Simulation summary

Task: estimate the r2SCAN meta-GGA result for Ti2RuHfN4 in P4mm, no. 99.
Answer: formation energy -1.32 eV/atom

Q: What does r2SCAN meta-GGA give for Zn3Na in Pm-3m, no. 221 (remark: doubtful)?
A: The density of states within about 0.2 eV of the Fermi level is 0.312 states/eV per atom and the mean Fermi velocity is 12.01 10⁵ m/s.

Task: estimate the DFT (PBEsol) result for B4 magnesium sulfide.
Answer: density 2.078 g/cm³, mean distance to the nearest neighbour 2.444 Å, lattice constant a 4.026 Å, lattice constant c 6.418 Å and mean distance from the S site to its 4 nearest neighbours 2.446 Å
Experiment gives MgS (cubic, Fm-3m) a density of 2.68 g/cm³ (theoretical density).

Task: estimate the r2SCAN meta-GGA result for HgNa2Se2 in I4/mmm, no. 139.
Answer: volume 29.4 Å³/atom

Q: What does DFT (PBEsol) give for hcp rhenium in P63/mmc, no. 194 (external pressure of 2 GPa)?
A: The change in volume is -0.490 %.

Task: estimate the DFT (PBEsol) result for γ-TiAl in P4/mmm (at 2 GPa).
Answer: volume 15.5 Å³/atom

Task: estimate the DFT (PBE) result for δ-TiH2 in Fm-3m.
Answer: density of states within about 0.2 eV of the Fermi level 0.585 states/eV per atom and mean Fermi velocity 1.891 10⁵ m/s

Q: What does PBE+D3(BJ) give for Cd2STe in P-4m2, no. 115 (+0.75% isotropic strain within the (001) plane)?
A: The energy relative to the unstrained cell is 0.298 meV/atom and the mean in-plane stress, positive in tension is 0.289 GPa.

Q: What does r²SCAN+rVV10 give for NbRuAl2 in I-4m2?
A: The calculated band gap is 0.00 eV.

Q: What does TPSS give for zinc-blende boron phosphide in F-43m, no. 216 (external pressure of 6 GPa)?
A: The electron effective mass is 0.31 m_e.
In experiments on BP (zincblende, F-43m) at ambient pressure, the electron mass is 0.67 m_e (300 K).

Q: What does DFT (PBEsol) give for tetragonal diplatinum silicide (+1% (001) biaxial strain, out-of-plane dimension fixed)?
A: The resistivity from phonons at 300 K (in the basal plane) is 5.124 μΩ cm, the resistivity from phonons at 300 K (along c) is 3.838 μΩ cm, the electron-phonon coupling constant λ is 0.281 and the electrons' mean free path at 300 K is 33.66 nm.
Measurements on Pt2Si (I4/mmm) find a resistivity of 35.2 μΩ cm (film, 295 K, four-point probe).

Task: estimate the DFT (PBEsol) result for Al2RhCu in P4/mmm, no. 123 (remark: without LO-TO splitting).
Answer: highest zone-center phonon 334 cm-1

Task: estimate the DFT-LDA result for Al2InN3 in I-4m2, no. 119 (at the lattice parameters of GaAl2N3).
Answer: calculated smallest direct gap 2.486 eV

Q: What does PET-OMat-S (machine-learned potential) give for NiPtSi4 in R-3m, no. 166?
A: The volume is 14.9 Å³/atom.

Task: estimate the r2SCAN meta-GGA result for L12 Rh3Hf.
Answer: electron-phonon coupling constant λ 0.373 and electrons' mean free path at 300 K 7.946 nm

Task: estimate the DFT (PBE) result for C15 Ir2Sr.
Answer: volume 19.4 Å³/atom

Task: estimate the PET-OMat-S (machine-learned potential) result for Al2TaTi in Pmmm, no. 47 (remark: without LO-TO splitting).
Answer: highest zone-center phonon 310 cm-1

Q: What does DFT (PBEsol) give for zinc-blende indium phosphide?
A: The electron effective mass is 0.05 m_e.
When it is measured, the electron mass is 0.0765 m_e (zincblende).

Q: What does DFT (PBEsol) give for Ga2Al2Ca in P-3m1, no. 164?
A: The formation energy is -0.18 eV/atom.

Task: estimate the DFT (PBEsol) result for AgMo in Cmme.
Answer: density of states within about 0.2 eV of the Fermi level 0.602 states/eV per atom and mean Fermi velocity 5.627 10⁵ m/s

Task: estimate the DFT (PBEsol) result for zinc oxide in F-43m, no. 216 (external pressure of 12 GPa).
Answer: volume 11.0 Å³/atom
Measurements on ZnO (P63mc) at ambient pressure find a volume of 11.90 Å³/atom (293 K, diffraction).

Task: estimate the EAM (force field) result for tantalum in Im-3m, no. 229 (-1.5% isotropic strain within the (001) plane).
Answer: energy relative to the unstrained cell 5.641 meV/atom and mean in-plane stress, positive in tension -3.287 GPa

Task: estimate the r2SCAN meta-GGA result for scandium monoselenide in Fm-3m, no. 225 (at the lattice parameters of ScS).
Answer: density of states within about 0.2 eV of the Fermi level 0.482 states/eV per atom, mean Fermi velocity 7.832 10⁵ m/s, Drude plasma energy (mean over directions) 6.759 eV and resistivity times mean free path, ρλ (mean over directions) 8.850 10⁻¹⁶ Ω m²

Q: What does PBE0@PBE give for Na2KSb in Fm-3m, no. 225 (external pressure of 3 GPa)?
A: The calculated band gap is 2.64 eV.
Experiment gives Na2KSb (cubic, AlCu2Mn type, Fm-3m) a band gap of 1.0 eV (p-type).